{"formula": "orthorhombic Bi₂CdO₅", "sg": "Pbca, orthorhombic", "xc": "DFT (r2SCAN)", "E_f [eV/atom]": -1.1}
{"formula": "Ba2O(SO4)", "sg": "Ibam", "xc": "DFT (r2SCAN)", "E_f [eV/atom]": -2.4}
{"formula": "orthorhombic GeTe₂", "sg": "Ibam, orthorhombic", "xc": "rev-vdW-DF2", "E_f [eV/atom]": 0.1}
{"formula": "tetragonal CoIr₃", "sg": "I4/mmm, tetragonal", "xc": "DFT (PBEsol)", "E_f [eV/atom]": 0.0}
{"formula": "orthorhombic Fe₄ScSi₂", "sg": "Pnnm, orthorhombic", "xc": "DFT (r2SCAN)", "E_f [eV/atom]": -0.4}
{"formula": "tetragonal Cu₃Ti₂", "sg": "I4/mmm, tetragonal", "xc": "DFT (r2SCAN)", "E_f [eV/atom]": -0.1, "experiment": "formation enthalpy = -46.8 kJ/mol (calorimetry)"}
{"formula": "tetragonal Cu₂Ge₂Y", "sg": "I4/mmm, tetragonal", "xc": "DFT (r2SCAN)", "E_f [eV/atom]": -0.6}
{"formula": "Ti4C3N", "sg": "R-3m", "xc": "DFT (r2SCAN)", "E_f [eV/atom]": -1.2}
{"formula": "TmTe5", "sg": "Cmcm", "xc": "rev-vdW-DF2", "E_f [eV/atom]": -0.5}
{"formula": "monoclinic LaO₄Ta", "sg": "P2₁/c, monoclinic", "xc": "DFT (r2SCAN)", "E_f [eV/atom]": -3.5}
{"formula": "monoclinic Cu₂HgS₂SnTe₂", "sg": "C2, monoclinic", "xc": "r²SCAN+rVV10", "E_f [eV/atom]": -0.3}
{"formula": "orthorhombic O₄TiV₂", "sg": "Cmmm, orthorhombic", "xc": "r²SCAN+U", "E_f [eV/atom]": -2.6}
{"formula": "rhombohedral Ag₃SbTe₃", "sg": "R3̄, rhombohedral", "xc": "r²SCAN+rVV10", "E_f [eV/atom]": -0.1}
{"formula": "orthorhombic Co₂GaLa", "sg": "Pmma, orthorhombic", "xc": "DFT (PBEsol)", "E_f [eV/atom]": -0.3}
{"formula": "orthorhombic GeNiTi", "sg": "Pnma, orthorhombic", "xc": "DFT (r2SCAN)", "E_f [eV/atom]": -0.7}
{"formula": "rocksalt MnO", "xc": "r²SCAN+U", "E_f [eV/atom]": -2.0, "experiment": "formation enthalpy = -385.1 kJ/mol (cubic, 298 K)"}